DFT results

With r2SCAN+D3(BJ), we obtain for Au₃Cu₃As₂ in Fmmm a maximum zone-centre vibrational frequency of the computational cell of 345.1 cm-1.
Experimentally, Ga2S3 (Cc) has a volume of 21.34 Å³/atom (294 K, diffraction). Calculations on monoclinic Ga₂S₃ in Cc with LDA yield an atomic volume of 20.7 A^3/atom.
Experimentally, SnS (Pnma) has a volume of 24.31 Å³/atom (diffraction). Calculations on alpha-SnS in Pnma with PBEsol (remark: doubtful: it relaxed to a cell whose proportions differ from the given one's by over 8%) yield an atomic volume of 23.5 A^3/atom.
With LDA+SOC, we obtain for NbBiPb₂O₆ in P4/mmm a density of states within about 0.2 eV of the Fermi energy of 0.294 states/eV per atom.